Simulation summary

| Formula | Symmetry | System | Functional | Remark | Result | lab value |
|---|---|---|---|---|---|---|
| ψ-Au3In2 | - | uniaxial strain ∥ [11-20]: -1% | GGA-PBE | - | volume 22 Å³/atom | - |
| MgCd3Zn2O6 | Cm | +1.6% biaxial strain in the (001) plane | SevenNet-l3i5 (machine-learned potential) | - | volume 15 Å³/atom | - |
| HfMoTi2O8 | P422 | - | GGA-PBEsol | - | largest spin moment on one atom 1.528 μB | - |
| TaWS2Se2 | P3m1, #156 | uniaxial strain ∥ [11-20]: +1.5% | revTPSS | - | computed band gap 0.0 eV | - |
| Ba2SnTiO6 | Amm2, #38 | uniaxial strain ∥ [001]: +0.5% | r²SCAN | - | electron effective mass 0.46 m_e | - |
| delafossite CuInO2 | R-3m | - | GGA-PBE | - | computed smallest direct gap 0.586 eV | - |
| Pb2Zr2P3Cl3 | P-6m2 | - | GGA-PBE | - | volume 23 Å³/atom | - |
| NaSrIn3P4 | P-43m, #215 | biaxially strained by +3% in the (001) plane, cell otherwise fixed | HSE | - | computed band gap 0.6 eV | - |
| MoTaN2 | P63/mmc, #194 | - | GGA-PBEsol | - | volume 10 Å³/atom | - |
| FeNiB2 | P2/c, #13 | - | GGA-PBEsol | - | formation energy -0.4 eV/atom | - |
| WMoN2 | Pmm2 | - | DFT-LDA | - | volume 10 Å³/atom | - |
| InAl4P5 | R3m, #160 | - | GGA-PBEsol | - | lattice constant a 3.924 Å; lattice constant c 48.11 Å; density 2.932 g/cm³; mean distance to the nearest neighbour 2.379 Å | - |
| Hf3Ti2O10 | I4/mmm, #139 | at the lattice parameters of Hf3Zr2O10 | r²SCAN | - | mean distance to the nearest neighbour 2.181 Å; mean distance from the Ti site to its 8 nearest neighbours 2.170 Å | - |
| hcp Y | P63/mmc | - | GGA-PBE | - | volume 33 Å³/atom | volume = 33.01 Å³/atom (diffraction) |
| LaLuAl2O6 | R32, #155 | - | WC | - | electron effective mass 1.64 m_e | - |
| ThGeO4 | I41/a | -0.75% biaxial strain in the (001) plane | HSE03 | - | computed band gap 5.9 eV | - |
| CrN | Fm-3m | on the lattice of NbN | WC | - | magnetic moment 1.4 μB/atom | - |
| WMo2ReS8 | Imm2, #44 | - | PBE+D3(BJ) | - | volume 17 Å³/atom | - |
| MgCuO2 | Amm2, #38 | - | r²SCAN | - | largest spin moment on one atom 0.496 μB | - |
| La2AgAl | P4/mmm, #123 | at 6 GPa | GGA-PBE | doubtful: the average over energy may be far from the value at the Fermi level itself, and can even change the other way | density of states within about 0.2 eV of the Fermi level 0.839 states/eV per atom | - |
| MoSiO4 | Cmmm, #65 | - | GGA-PBE | - | magnetic moment 0.0 μB/atom | - |
| Ba2ZnBiSb | Ima2 | - | DFT-LDA | - | volume 34 Å³/atom | - |
| HfPtSSe3 | P3m1 | - | DFT-LDA | - | density of states within about 0.2 eV of the Fermi level 0.138 states/eV per atom | - |
| VFeCl6 | - | nanosheet | GGA-PBEsol | - | mean distance to the nearest neighbour 2.329 Å; height between the outermost atoms 2.696 Å; mean distance from the Cl site to its 2 nearest neighbours 2.351 Å | - |
| Zr3Nb3C2N4 | P4mm | +1.5% biaxial strain in the (001) plane | GGA-PBE | - | volume 12 Å³/atom | - |
| P2Se5 | Fdd2, #43 | biaxial ε_∥ = -1.2%, (100) plane | PBE+rVV10L | - | hole mass (harmonic mean over directions) 0.798 m_e | - |
| NaCuSc2Te4 | P4/mmm, #123 | - | GGA-PBE | without LO-TO splitting | highest zone-center phonon 239 cm-1 | - |
| Sn2N2S | Immm | - | GGA-PBEsol | without LO-TO splitting | highest zone-center phonon 715 cm-1 | - |
| Co3Ni2Cu3Al8 | Pmm2, #25 | at 5 GPa | DFT-LDA | doubtful: the smearing may have much effect on the result | largest spin moment on one atom 0.001 μB | - |
| rhombohedral Al4C3 | - | biaxially strained by +3.6% in the (11-20) plane, cell otherwise fixed | SevenNet-l3i5 (machine-learned potential) | without LO-TO splitting | highest zone-center phonon 724 cm-1 | Al4C3 (R-3m): highest zone-centre phonon = 864 cm⁻¹ (the highest of six Raman-active modes, at room temperature, by Raman spectroscopy, on a powder) |
| HfO2 | P3121, #152 | - | GGA-PBEsol | - | computed band gap 4.5 eV | HfO2 (monoclinic, P21/c): band gap = 6.0 eV (approximate) |
| Pb5SSe4 | I4/mmm, #139 | biaxially strained by -2.25% in the (110) plane, cell otherwise fixed | GGA-PBEsol | - | mean distance to the nearest neighbour 2.940 Å; shortest distance from Pb to its first shell of neighbours 2.890 Å; longest distance from Pb to its first shell of neighbours 3.034 Å | - |